DFT results

| Crystal | Symmetry | System | Method | Atomic volume [Å^3/atom] | measured |
|---|---|---|---|---|---|
| Hf2Ti2SnS10 | C2/m | - | r2SCAN+D3(BJ) | 21.2 | - |
| Ti2CdI4 | C2/m | - | PBEsol | 32.0 | - |
| ordered Mg0.25Cd0.25Hg0.5Se | I-42m | +1% biaxial strain in the (110) plane | SevenNet-0 (machine-learned potential) | 30.0 | - |
| ordered Sr2.5Ca0.5Li2 | P4/mmm | - | PET-OMat-S (machine-learned potential) | 40.1 | - |
| BaS6 | C2/c | - | PBEsol | 25.6 | - |
| alpha-Sn | Fd-3m | - | rev-vdW-DF2 | 36.1 | volume = 34.19 Å³/atom (diffraction) |
| C20H16Br2 | P-1 | -1.6% biaxial strain in the (001) plane | rVV10 | 10.0 | unstrained C20H16Br2 (P-1): volume = 10.60 Å³/atom (133 K, diffraction) |
| C7H10NO5P | P-1 | at 2 GPa | HSE06+D3(BJ) | 8.2 | C7H10NO5P (P-1) at ambient pressure: volume = 9.23 Å³/atom (100 K, diffraction) |
| FeCoPd6 | P4/mmm | -2.25% biaxial strain in the (001) plane | PET-OMat-S (machine-learned potential) | 14.3 | - |
| TiGeO4 | I-4 | - | r2SCAN | 20.5 | - |
| Mo3Te4 | R-3 | -0.8% biaxial strain in the (11-20) plane | PET-MAD-S 1.6 (machine-learned potential) | 26.1 | unstrained Mo3Te4 (R-3): volume = 24.94 Å³/atom (293 K, diffraction) |
| KZn2F5 | Immm | - | PET-MAD-S 1.6 (machine-learned potential) | 11.9 | - |